First-principles data

formula  space group  case  functional  volume [Å3/atom]  experiment
Ba3SrN4Br2  P1, triclinic  -  r2SCAN-L  23.9  -
InGa3N4  Pmm2, orthorhombic  -  r2SCAN  12.3  -
Zn7SeS5Te  Cm  -  PET-OMAD-S (machine-learned potential)  20.7  -
In2Te  P-3m1, trigonal  -  r2SCAN  31.4  -
Ti2N  P-3m1, trigonal  -  r2SCAN  12.3  Ti2N (I41/amd): volume = 12.58 Å³/atom (diffraction)
NaPt2Te3  R-3m, rhombohedral  -  LDA  26.3  -
diamond cubic Sn  -  under biaxial strain of +1.2% in the (001) plane  GFN1-xTB (tight binding)  34.7  unstrained Sn (Fd-3m): volume = 34.19 Å³/atom (diffraction)
SrCd2Si2  I4/mmm  -  LDA  21.2  -
SrAgSi3  I4mm, tetragonal  under biaxial strain of +1.2% in the (110) plane  PBEsol  19.5  -
Ba2TiSnO6  Fm-3m, cubic  -  N12  13.2  -
La2AgCuSi2  P-6m2, hexagonal  -  vdW-DF-cx  22.1  -
Sn2PtSe6  P-31m, trigonal  under biaxial strain of -0.75% in the (0001) plane  rVV10  25.7  -
Nb4Ni4SiGe3  I4mm, tetragonal  -  MACE-MPA-0 (machine-learned potential)  14.4  -
TaNi2Si2  I4/mmm, tetragonal  -  AM05  12.5  -
AlInGaBAs4  Pm, monoclinic  -  HSE06  21.6  -
Ca2SrMg  Cmmm, orthorhombic  -  PBEsol  38.4  -